Computed values

## Mg₂Zn₅Al₂(Br₂Cl)₂(OH)₁₄F₄ [No. 2]
r²SCAN+rVV10 results
theoretical Kane energy EP of the lowest direct interband transition: 0.00 eV

## ZrSnO₄ [No. 65]
DD-r²SCANH with spin-orbit coupling results
DD-r2SCANH minimum direct gap minus fundamental gap: 0.00 eV

## RhGa5 [I4/mcm], (211) surface
r2SCAN results
work function φ: 4.33 eV

## NaBi₃ [No. 47]
r2SCAN results
magnetization M: 0.00 μ_B/atom

## MgZnTe2 [I-42d]
ensemble Monte Carlo (on r²SCAN's valleys corrected by HSE06) results
mean electron velocity over the first 50 nm of travel (E = 100 kV/cm): 2.78 10⁷ cm/s
v_drift (electrons, F = 100 kV/cm): 0.65 10⁷ cm/s

## Ag₆PbSnGe₆Si₂P₁₂ [No. 8]
r²SCAN with the gap of HSE06, with independent particles results
optical constant k of the film at 365 nm: 2.47
index of refraction of the film at 365 nm: 3.96

## TaBeB [No. 12]
r2SCAN results
ΔEf: -0.70 eV per atom

## (100)-oriented pyrite copper ditelluride surface
LDA results
work function φ: 4.87 eV

## Li2AgIn2AlTe6 [I-42d], (103) surface
r2SCAN results
surface formation energy: 0.35 J m-2

## Fe₄GeSe₆ [No. 115]
r2SCAN results
average volume per atom: 23.6 Å3/atom

## Ti₃Mn₄Co₅Ge₄ [No. 160]
r2SCAN results
theoretical density: 8.14 g/cc
energy relative to competing phases: 125 meV atom⁻¹
cohesive energy (E_coh): 4.45 eV per atom
Fermi-level density of states: 0.29 per eV per atom

## LiAuZn₂ [No. 225]
r2SCAN results
compression modulus: 96 GPa

## nitratine (NaNO3) [R-3c], (10-14) surface
r2SCAN results
E_vac − E_VBM: 6.78 eV

## Pt₂OS [No. 115]
r²SCAN with the gap of HSE06, with independent particles results
optical constant k of the film at 193 nm: 1.73
index of refraction of the film at 193 nm: 2.04

## (10-16)-oriented W₂Se₃S surface [No. 187]
r²SCAN+rVV10 results
remark: may be polar
surface formation energy: 1.25 J m-2

## KCrF₃ (potassium trifluorochromate(II)) [No. 62]
HSE06 results
ΔEf: -2.87 eV per atom

## LiCa₃La₃Mg₆Au₈Te₆ [No. 129]
PBEsol results
average volume per atom: 23.7 Å3/atom

## MnSiN2 [P41212]
r2SCAN results
maximum on-site magnetic moment: 3.88 Bohr magnetons
spontaneous magnetization: 0.00 T
energy by which FM order is favored over the best competing order: -231 meV per magnetic atom

## Ba₂HgSbO₆ [No. 225]
r2SCAN results
magnetization M: 0.00 μ_B/atom

## altaite (lead monotelluride)
HSE06+D3 results
ΔEf: -0.44 eV per atom
measured: formation enthalpy -70.3 kJ/mol

## Ti₂NbC₃ [No. 164]
isotropic Eliashberg theory in r²SCAN results
r2SCAN superconducting transition temperature from isotropic Eliashberg theory: 2.8 K

## CuZn₂ [No. 164]
r²SCAN+rVV10 results
ΔEf: -0.06 eV per atom
measured: CuZn2 (phase not stated): formation enthalpy -10.4 kcal/mol (298 K)

## LiZnGe [No. 62], spin polarization neglected
r2SCAN results
average volume per atom: 16.5 Å3/atom
measured: LiZnGe (P-6m2): volume 16.49 Å³/atom (diffraction)

## SnGe2O6 [P321], (30-32) surface
r2SCAN results
surface formation energy: 1.57 J m-2